Q: What does GGA-PBEsol give for a two-dimensional structure of S2Ti?
A: The cell parameter a is 3.352 angstrom and the z_max − z_min of the atomic positions is 2.845 angstrom.

Task: estimate the GGA-PBE result for hexagonal Gd2O3.
Answer: cell parameter a 3.744 angstrom, cell length c 5.961 angstrom, D_calc 8.321 g/cc, mean nearest-neighbour distance 2.326 angstrom and shortest interatomic distance 2.252 angstrom
Experiment gives Gd2O3 (phase not stated) a density of 7.407 g/cm³ (powder, 288 K, printed as relative density).

Task: estimate the GGA-PBEsol result for α-TiO (space group C2/m).
Answer: cell parameter a 9.201 angstrom, b-axis length 4.119 angstrom, cell length c 5.755 angstrom, D_calc 5.093 g/cc, mean nearest-neighbour distance 2.017 angstrom and β (conventional cell) 107.4 °
When it is measured, a = 5.862, b = 4.143, c = 9.342 Å (monoclinic vacancy-ordered Ti5O5, A12/m1 setting, X-ray powder diffraction, on the paper's own axes) and the density is 4.93 g/cm³ (α, monoclinic, theoretical density).

Task: estimate the GGA-PBEsol result for Co4SiGe (space group Pmc21).
Answer: cell parameter a 3.716 angstrom, b-axis length 7.057 angstrom, cell length c 4.882 angstrom, D_calc 8.728 g/cc, mean nearest-neighbour distance 2.306 angstrom and average distance d_avg from Ge to the 10 nearest atoms 2.420 angstrom

Task: estimate the PBE+D3(BJ) result for HLiO (space group P4/nmm, #129) (with -1% equibiaxial strain applied parallel to (001)).
Answer: cell parameter a 3.471 angstrom and cell length c 4.107 angstrom
When unstrained HLiO (PH4I type (B10), P4/nmm) is measured, a = 3.55, c = 4.33 Å.

Task: estimate the GGA-PBEsol result for AuIn2Sb3 (space group Imm2, #44).
Answer: cell parameter a 4.619 angstrom, b-axis length 14.02 angstrom, cell length c 6.016 angstrom, D_calc 6.750 g/cc, mean nearest-neighbour distance 2.709 angstrom and shortest interatomic distance 2.642 angstrom

Task: estimate the GGA-PBEsol result for Al6CoRhRu4 (space group P4mm, #99).
Answer: cell parameter a 4.185 angstrom and cell length c 8.873 angstrom

Q: What does GGA-PBE give for phosphorus replacing silicon (P_Si) in 2H-CSi (1 out of 18)?
A: The cell parameter a is 3.094 angstrom, the cell length c is 5.048 angstrom, the average distance from the dopant site to its 4 nearest neighbors is 1.837 angstrom and the volume change per atom is -0.389 %.

Task: estimate the PBE+D3(BJ) result for phosphorus replacing selenium (P_Se) (site 2 of 5) in ordered WSe1.25Te0.75 (space group P3m1, #156) (doped with 6.67% phosphorus).
Answer: cell parameter a 3.362 angstrom, cell length c 26.08 angstrom, average distance from the dopant site to its 3 nearest neighbors 2.408 angstrom and volume change per atom -0.613 %

Task: estimate the GGA-PBEsol result for Al4Hf2C5 (space group C2/m).
Answer: cell parameter a 5.735 angstrom, b-axis length 3.311 angstrom and cell length c 13.69 angstrom

Q: What does r²SCAN give for fluorine replacing oxygen (F_O) (5-fold site) in O5Ti4 (space group I4/m, #87) (1 out of 20)?
A: The cell parameter a is 6.651 angstrom, the cell length c is 4.122 angstrom, the average distance from the dopant site to its 5 nearest neighbors is 2.287 angstrom and the volume change per atom is 1.156 %.

Q: What does GGA-PBEsol give for Cr substituting for Fe in L10 NiFe (space group P4/mmm) (6.25% Cr) (remark: doubtful)?
A: The cell parameter a is 2.462 angstrom, the cell length c is 3.550 angstrom, the average distance from the dopant site to its 12 nearest neighbors is 2.471 angstrom and the volume change per atom is -0.286 %.

Task: estimate the PBE+D3(BJ) result for 1T-Se2Ti.
Answer: cell parameter a 3.481 angstrom, cell length c 5.850 angstrom, D_calc 5.568 g/cc, mean nearest-neighbour distance 2.541 angstrom and mean interlayer spacing ⟨d⟩ 5.849 angstrom
Experimentally, Se2Ti (P-3m1) has a = 3.535, c = 6.004 Å (octahedral) and a density of 5.26 g/cm³ (hexagonal).

Task: estimate the r²SCAN result for Te substituting for Se (next to 1 Hg and 3 Mg) in HgMgSe2 (space group P63mc) (1 in 16).
Answer: cell parameter a 4.320 angstrom, cell length c 14.02 angstrom, average distance from the dopant site to its 4 nearest neighbors 2.756 angstrom and volume change per atom 1.498 %

Task: estimate the PBE+D3(BJ) result for tin replacing gallium (Sn_Ga) (site 2 of 6) in ordered In0.25Ga0.75Te0.125Se0.875 (space group P3m1, #156) (doped with 5.56% tin).
Answer: cell parameter a 3.887 angstrom, cell length c 32.38 angstrom, average distance from the dopant site to its 4 nearest neighbors 2.793 angstrom and volume change per atom 0.542 %

Task: estimate the r²SCAN result for Pt (space group Fm-3m, #225).
Answer: cell parameter a 3.944 angstrom
In the lab, it shows a = 3.92 Å (fcc).